hexagonal Ga3Sc5 (P6_3/mcm) was studied in r2SCAN+D4, where its lattice constant a equals 8.054 Å and its lattice constant c equals 5.914 Å. As measured, it has a = 8.067, c = 6.036 Å (Si3Mn5 type).
Within G₀W₀@HSE06, monoclinic Li2WO6Te (P2_1/c) (at the r²SCAN equilibrium geometry) is found to have a theoretical least direct gap of 6.09 eV.
cubic barium metastannate (Pm-3m) was studied in r2SCAN+D3, where its static dielectric constant equals 17.8. As measured, it has a static permittivity of 20 (perovskite, ceramic, 293 K, at 1 MHz).
Within HSE06+D3, monoclinic silver orthovanadate (Ag3VO4) (C2/c) is found to have a theoretical band gap of 2.11 eV.
tetragonal La3Si2 (P4/mbm) was studied in SCAN, where its formation energy equals -0.68 eV/atom.
orthorhombic GaSm4SbS9 (Aea2) was studied in PBE0 (remark: 4f levels left out), where its theoretical least direct gap equals 3.81 eV. In experiments on GaSm4SbS9 (Aea2), the optical gap is 2.23 eV (orthorhombic).
rock-salt TiC (Fm-3m) was studied in vdW-DF2, where its elastic constant C33 equals 440 GPa, its elastic constant C44 equals 163 GPa and its elastic constant C66 equals 163 GPa. Experimentally, TiC (Fm-3m) has a C44 of 178 GPa (halite, single crystal).
Within r2SCAN+D4, hexagonal lutetium manganite (P6_3cm) is found to have an isotropic shear modulus of 81.0 GPa, an isotropic Young's modulus of 211 GPa, an isotropic Poisson's ratio of 0.304, an elastic constant C11 of 243 GPa, an elastic constant C12 of 127 GPa and an elastic constant C13 of 134 GPa.
Within PBE0, tetragonal Ru2Ge3 (P-4c2) is found to have a theoretical least direct gap of 1.41 eV. In the lab, Ru2Ge3 (P-4c2) shows a band gap of 0.34 eV (tetragonal (high-temperature), high-temperature phase, from resistivity, resistivity vs temperature).
Within vdW-DF3-opt2, FeGe2 (I4/mcm) is found to have a formation energy of -0.08 eV/atom.
monoclinic In2Na2SiS6 (Cc) (at the r²SCAN equilibrium geometry) was studied in LAK, where its theoretical least direct gap equals 3.11 eV. Experimentally, it has a band gap of 3.27 eV (monoclinic).
filled skutterudite Fe4LaSb12 was studied in RPBE, where its magnetic moment equals 0.06 μB/atom.
hexagonal disodium peroxide (Na2O2) (P-62m) was studied in DFT-LDA, where its volume equals 11.5 Å³/atom. When it is measured, the volume is 12.40 Å³/atom (diffraction).
monoclinic InCsTe2 (C2/c) was studied in vdW-DF-cx, where its volume equals 42.5 Å³/atom. Experimentally, it has a volume of 42.56 Å³/atom (293 K, diffraction).
Within revTPSS, thenardite-type disilver sulfate is found to have a formation energy of -0.75 eV/atom. When Ag2SO4 (Fddd) is measured, the formation enthalpy is -716 kJ/mol (298.15 K, evaluated thermochemical table).
Within rVV10, RbAuI3 (C2/m) is found to have a theoretical least direct gap of 0.48 eV.
Within DFT (r2SCAN), A15 IrV3 is found to have a cohesive energy of 5.85 eV per atom.
Within B3LYP, monoclinic Li2SO4·H2O (P2_1) (at the r²SCAN equilibrium geometry) is found to have a theoretical least direct gap of 7.96 eV.
orthorhombic ZnEuGeS4 (Fddd) was studied in B3LYP, where its volume equals 25.0 Å³/atom. Measurements on it find a volume of 23.04 Å³/atom (296 K, diffraction).
MoSi2-type CuHf2 (I4/mmm) was studied in PBE0, where its lattice constant a equals 3.175 Å and its lattice constant c equals 11.317 Å. In the lab, it shows a = 3.164, c = 11.153 Å (C11b).
CsCl-type CsI (Pm-3m) was studied in MACE-MPA-0 (a learned potential that was trained on PBE), at its own relaxed structure and not DFT's, where its volume equals 51.1 Å³/atom. In experiments on it, the volume is 47.62 Å³/atom (diffraction).
vacancy-ordered double perovskite Rb2SnBr6 (Fm-3m) was studied in optB86b-vdW, where its formation energy equals -1.25 eV/atom.
Within HSE06+D3, LiGdF4 (I41/a) is found to have a formation energy of -3.91 eV/atom.
orthorhombic iron(III) oxychloride (FeOCl) (Pmmn) was studied in vdW-DF3-opt2, where its isotropic shear modulus equals 25.8 GPa, its isotropic Young's modulus equals 64.3 GPa, its isotropic Poisson's ratio equals 0.247, its elastic constant C11 equals 129 GPa, its elastic constant C12 equals 53.7 GPa and its elastic constant C13 equals 16.9 GPa.